DFT results

At the HSEsol level, VMoPd₈ (P4/m) (cell parameters taken from VMoNi₈) shows a calculated E_gap of 0.0 eV.
At the DFT (PBEsol) level, TiAlO3 (Pnma) (+1.5% uniaxial strain along [010]) shows a calculated E_gap of 0.0 eV.
According to MS-B86bl, ZrAu₄ (I4/m) has a calculated E_gap of 0.0 eV.
According to hybrid DFT (HSE06), Mo₂TiS₂Se₄ (P3̄m1) has a calculated E_gap of 0.0 eV.
According to DD-RSH-CAM, alpha-tin monoselenide (Pnma) ([100]–[010] shear strain: +2.4%) has a calculated E_gap of 1.0 eV. Experiment gives unstrained SnSe (orthorhombic GeS type, Pnma) a band gap of 0.9 eV.
At the PBEsol+DMFT level, Co₂Cu₇Sn₃ (Imm2) shows a calculated E_gap of 0.0 eV.
According to hybrid DFT (HSE06), LiScPdGe (P4/nmm) has a calculated E_gap of 0.0 eV.
At the DFT (r2SCAN) level, Al₄NP₂Sb (P1) shows a calculated E_gap of 0.0 eV.
According to HISS, Y₂SnC (P6₃/mmc) has a calculated E_gap of 0.0 eV.
At the hybrid DFT (HSE06) level, awaruite (Ni₃Fe) (+4.5% biaxial (111) strain at constant perpendicular cell length) shows a calculated E_gap of 0.0 eV.
At the PBEsol+D3(BJ) level, InGaS₂Se (Cmc2₁) shows a calculated E_gap of 1.3 eV.
At the SCAN0 level, stannite Cu2CdSnS4 (I-42m) (-1% uniaxial strain along [110]) shows a calculated E_gap of 2.1 eV. Measurements on unstrained Cu2CdSnS4 (I-42m) find a band gap of 1.38 eV.
According to r²SCAN+rVV10, LaGeTe₃ (P3̄1m) has a calculated E_gap of 0.9 eV.
At the DFT (PBEsol) level, copper(II) oxide (Cmce) shows a calculated E_gap of 0.0 eV.
At the DD-RSH-CAM level, C₄H₄N₈ (P2₁/c) (at a pressure of 1.5 GPa) shows a calculated E_gap of 4.8 eV.
According to r²SCAN+D3(BJ), GaAl₄NAs₄ (Imm2) has a calculated E_gap of 0.2 eV.